Calculated properties

BaCu2Sn2 (C2/m), compare: mixture; PBEsol; V0 (PBEsol): 23.21 Å^3/atom; formation energy calculated with the PBEsol functional: -0.374 eV/atom
Li₂BeGeO₄ (I4̄2m); r2SCAN; formation energy: -2.31 eV/atom
LaPS (Pnma); r2SCAN; formation energy: -1.84 eV/atom
MnSbO2F (Cc); r²SCAN+U; mean atomic volume: 15.2 Å^3/atom
Na₂SiB₃ (R3̄m); HSE06; theoretical VBM–CBM gap: 1.56 eV
witherite (barium carbonate) (Pnma); PBE; theoretical minimum vertical gap between the valence and conduction bands: 4.76 eV
Ce3Ga (Pm-3m); PBE; mean atomic volume: 25.4 Å^3/atom
CaRuSiO5 (C2/c); r2SCAN; mean atomic volume: 11.6 Å^3/atom
Rb₄Au₇Sn₂ (R3̄m); r2SCAN; mean atomic volume: 30.4 Å^3/atom [measured: volume = 29.88 Å³/atom (diffraction)]
Tl3AsO4 (P63); r2SCAN; mean atomic volume: 21.5 Å^3/atom
γ-silver sulfoiodide; r2SCAN; mean atomic volume: 23.6 Å^3/atom [measured: volume = 23.27 Å³/atom (diffraction)]
KMnBr₃ (I4/mcm), transition: Néel; r²SCAN+U+rVV10 fit to orders, Monte Carlo; T_N from exchange constants fitted to spin-configuration energies: 72 K
LiCuMn₂O₈(O₂) (P1); PBE; formation energy: -1.09 eV/atom
CuMn2F6 (P2); r²SCAN+U; theoretical minimum vertical gap between the valence and conduction bands: 1.22 eV
RuB₃ (P6̄m2); PBEsol; logarithmically averaged phonon energy ħω_log: 35.5 meV; intrinsic London penetration depth: 37 nm; intrinsic coherence length ξ0: 129 nm; relative spread of the superconducting gap Δk across the Fermi surface: 115 %; electron–phonon coupling constant times mean square phonon energy: 1580 meV²
Li₂RhH₃ (Cmmm); r2SCAN; theoretical VBM–CBM gap: 0.00 eV